Crystal & Space group & System & experiment & Method & Remark & Result \\
\hline
MnP-type platinum monosilicide & - & - & formation enthalpy -120 kJ/mol (298.15 K) & optB86b-vdW & doubtful: it includes the strain energy of another functional's geometry & formation energy -0.6 eV per atom \\
Ir2Co2NiAl5 & - & (110)-oriented film, ~8 Å thick ({101} of the parent tetragonal lattice), outermost Al replaced by Pt & - & r2SCAN & - & magnetic moment 0.2 μB per atom \\
Pt2NiCu3 & - & (001) film, about 11 Å thick (on the ordered crystal's own axes) & - & r2SCAN & - & work function 5.3 eV \\
Sr2WO4 & #69 & - & - & TM & - & volume 14 Å³ per atom \\
(11-20)-oriented BaIrNiZn surface & #160 & 4.3 Å thick & - & HSE06 & - & work function 3.4 eV \\
Pt2STe3 & - & sheet & - & sX-LDA & - & calculated widest gap near the Fermi level 0.435 eV; calculated gap between filled and empty levels 0.435 eV \\
LuSc3CS3 & #38 & - & - & PBEsol & - & volume 17 Å³ per atom \\
TiNb4C4 & #87 & - & - & r2SCAN+SOC & - & formation energy -0.8 eV per atom \\
MgBe3C4N8 & I222 & - & - & PET-OMat-S (machine-learned potential) & - & formation energy -0.6 eV per atom \\
W4Mn5Cr3Ge2Si2 & #42 & - & - & MACE-MPA-0 (machine-learned potential) & - & formation energy -0.1 eV per atom \\
Ba2Bi & #139 & V_{Bi}^{0}, 30 atoms per supercell & - & r2SCAN & - & density of states within about 0.4 eV of the Fermi level 0.734 states/eV per atom \\
Cr3Si-type Mo3Al & - & In_{Al}, 1/8 substitution & - & rVV10 & - & density of states within about 0.4 eV of the Fermi level 0.460 states/eV per atom \\
Cs2KRbTe6 & #8 & - & - & HSE06 & - & calculated band gap 1.3 eV \\
NaGdSe2 & #166 & - & - & HSEsol & - & largest spin moment on one atom 7.029 μB \\
MgCd5S6 & #146 & V_{S}^{0} (site 3 of 4), 24 atoms per supercell & - & PBEsol & - & calculated widest gap near the Fermi level 1.659 eV; calculated gap between filled and empty levels 1.659 eV \\
TaCrAlC & #187 & V_{Al}^{0} (next to 6 Al and 6 Ta), 32 atoms per supercell & - & PBEsol & doubtful & net spin moment of the cell 0.000 μB \\
HfPd4Al3 & R-3m & - & - & PET-OMAD-S (machine-learned potential) & - & formation energy -0.8 eV per atom \\
FePO4 & C2 & Si substituting for P, 1 in 4 & - & PBEsol & doubtful & net spin moment of the cell 0.006 μB; largest spin moment on one atom 3.607 μB \\
gallium(III) nitride (GaN) & - & (110)-oriented film, thickness ≈ 8 Å & - & HSEsol & - & electron affinity 4.9 eV \\
AuCu3-type NpPd3 & - & - & ordered moment 2 μB (for Np, 4.2 K) & r2SCAN & - & density of states within about 0.4 eV of the Fermi level 0.890 states/eV per atom; largest spin moment on one atom 3.622 μB \\
Sc6CuTe2 & #189 & - & - & r2SCAN & - & lattice constant a 7.769 Å; lattice constant c 3.776 Å; density 4.951 g/cm³; mean distance to the nearest neighbour 2.868 Å; mean distance from Te to its 9 nearest neighbours 3.031 Å \\
Sc2LiGa2 & P4/mbm & - & - & HSE06 & - & density of states within about 0.4 eV of the Fermi level 0.561 states/eV per atom \\
(0001)-oriented Ca2RuZn6 surface & #164 & 5.8 Å thick & - & HSE06 & - & density of states within about 0.2 eV of the Fermi level 0.483 states/eV per atom \\
(100)-oriented TaTi2Si3 surface & #10 & 5.6 Å thick & - & TM & - & work function 3.6 eV \\
Y5AuTe4 & #87 & - & - & r2SCAN+SOC & - & density of states within about 0.2 eV of the Fermi level 0.353 states/eV per atom \\
polar orthorhombic zirconium oxide & - & Cu_{Zr}, 1/8 substitution & - & r2SCAN+rVV10 & - & net spin moment of the cell 1 μB; largest spin moment on one atom 0.403 μB \\
LaRhGa4SiGe & P4mm & - & - & SCAN & doubtful: it includes the strain energy of another functional's geometry & formation energy -0.6 eV per atom \\
dimagnesium germanide (Mg2Ge) & #129 & Pb_{Mg} (12-fold site), 1/16 substitution & - & SOGGA11 & - & substitution energy 1.3 eV \\
(10-10)-oriented MgLaPd2Ge2 surface & #164 & 3.7 Å thick & - & HSE06 & - & work function 4.2 eV \\
(110)-oriented Cu2HfSe3 surface & #12 & 11.2 Å thick & - & HSE06 & - & mean distance to the nearest neighbour 2.413 Å; distance between the film's outermost nuclei 11.90 Å; shortest distance between two atoms 2.337 Å \\
Y2Ni2O7 & #227 & N_{O} (next to 2 Ni), 1/28 substitution & - & PBEsol & doubtful: the cell isn't fully relaxed & calculated widest gap near the Fermi level 0.250 eV; calculated gap between filled and empty levels 0.250 eV \\
SrZn3Ga2 & #191 & - & - & vdW-DF3-opt1 & - & density of states within about 0.4 eV of the Fermi level 0.347 states/eV per atom \\